crystal & space group & case & expt. & method & remark & result \\
\hline
1T-PtSe2 & #164 & ultrathin sheet, 4-layer-thick film & - & PBE+D3(BJ) & doubtful & density of states within about 0.2 eV of the Fermi energy 0.192 states/eV per atom \\
rhombohedral GeSb2Se2Te2 & #160 & ultrathin sheet, 1L nanosheet & - & AM05 & doubtful & ionization energy 5.64 eV \\
W2Mo2S5Se3 & Pm & neutral Se-on-Mo antisite (next to 5 S and 1 Se), 24-atom cell, from the pure elements & - & PBE+D3(BJ) & - & formation enthalpy 5.96 eV \\
orthorhombic Ca-Pt-Ga compound CaPtGa (010) surface & #62 & 6.6-Å-thick slab & - & DFT-PBEsol & - & E_vac − EF 3.38 eV \\
Mo2CSi & P-6m2 & - & - & DFT-PBEsol & - & density of states within about 0.4 eV of the Fermi energy 0.480 states/eV per atom \\
tetragonal magnesium manganese germanide MgMnGe (100) surface & #129 & 3.9-Å-thick slab & - & DFT-PBE & - & net spin moment 1.11 μB/atom \\
Cu3Au-type VPt3 (111) surface & - & 6.8-Å-thick slab & - & DFT-PBE & - & E_vac − EF 5.24 eV \\
Te3MoO12 & P4/mmm & - & - & DFT-PBEsol & - & mass per unit volume 5.123 g/cm3; average nearest-neighbor distance 1.891 Å; a-axis lattice constant 7.575 Å; c-axis lattice parameter 3.789 Å; average nearest-neighbor distance around Te (CN = 6) 1.896 Å \\
orthorhombic TiGeSi (110) surface & #22 & 4.2-Å-thick slab & - & DFT-PBEsol & - & average nearest-neighbor distance 2.501 Å; z_max − z_min of the slab's atomic positions 3.219 Å; shortest nearest-neighbor distance 2.494 Å \\
hexagonal Au-Cu-Sn compound AuCuSn2 (11-20) surface & #187 & 8.5-Å-thick slab & - & DFT-r2SCAN & - & E_vac − EF 4.53 eV \\
monoclinic FeSbS & #14 & - & - & DFT (LDA) & - & computed smallest direct gap 0.670 eV \\
ScBi2SbTe6 & - & Ga substituting for Bi (site 2 of 2) in a sheet, 1 in 4 & - & r2SCAN+rVV10 & - & computed max. energy gap near EF 1.112 eV; computed highest occupied to lowest unoccupied eigenvalue gap 1.112 eV \\
α-GeSe & Pnma & sheet, 1 layer & GeSe (Pnma): electron affinity = 4.27 eV (ionisation energy less the band gap) & PW91 & - & electron affinity 3.44 eV \\
WC-type MoN (11-20) surface & - & 5.7-Å-thick slab & - & DFT-PBEsol & doubtful: it includes the strain energy of another functional's geometry & surface energy 2.18 J/m^2 \\
tetragonal Si2CGe & #122 & - & - & rev-vdW-DF2 & doubtful: it includes the strain energy of another functional's geometry & ΔHf 0.13 eV atom⁻¹ \\
orthorhombic tin oxide SnO & #31 & ultrathin sheet, 1L nanosheet & SnO (P4/nmm): electron affinity = 3.8 eV (printed film about 4 nm thick, UPS) & DFT-r2SCAN & - & electron affinity 2.81 eV \\
monoclinic Bi2InSbTe6 & #8 & - & - & PBE+D3(BJ) & - & ΔHf -0.20 eV atom⁻¹ \\
tetragonal Co-Ni-Cu compound CoNiCu & #107 & - & - & DFT-PBE & - & density of states within about 0.2 eV of the Fermi energy 0.884 states/eV per atom; mean Fermi speed 3.218 10⁵ m/s; spin polarization ratio near the Fermi energy -64.53 %; largest single-site spin moment (m_max) 1.644 μB \\
Si5Ge3 & P-43m & - & - & DFT (LDA) & - & bulk elastic modulus 89 GPa \\
orthorhombic FeNiTlTeS & #20 & - & - & DFT (LDA) & not the ground state & density of states within about 0.4 eV of the Fermi energy 0.767 states/eV per atom; spin polarization ratio near the Fermi energy 2.31 %; largest single-site spin moment (m_max) 1.728 μB \\
SiGe & P-6m2 & - & - & DFT-r2SCAN & - & a-axis lattice constant 3.906 Å; c-axis lattice parameter 6.452 Å \\
tetragonal ordered Zr0.5Ti0.5O2 & #119 & v_O^0 (next to 2 Ti and 1 Zr), biaxial ε∥ = +1.6% on (001), 30 atoms/cell & - & DFT-PBE & - & mean outward relaxation of the nearest neighbours around the defect 0.210 Å; max. displacement of host atoms 0.251 Å \\
tetragonal ordered Sc0.5In0.5N (110) surface & #123 & 6.9-Å-thick slab & - & PET-OMat-S (machine-learned potential) & - & surface energy 0.89 J/m^2 \\
PbSb2O6-type CaSb2O6 & P-31m & - & volume = 13.27 Å³/atom (294 K, diffraction) & MACE-MPA-0 (machine-learned potential) & - & average volume per atom 13.9 Å³/atom \\